Calculated properties

According to PET-MAD-S 1.6+D3(BJ) (machine-learned potential), 3R-MoS2 (at 2 GPa) (remark: without LO-TO splitting) has a top zone-centre optical mode of 442 1/cm. When MoS2 (P63/mmc) at ambient pressure is measured, the highest zone-centre phonon is 470 cm⁻¹ (300 K, infrared reflectivity).

According to HSE06, PdSn (P6_3/mmc, no. 194) (remark: without LO-TO splitting) has a top zone-centre optical mode of 183 1/cm.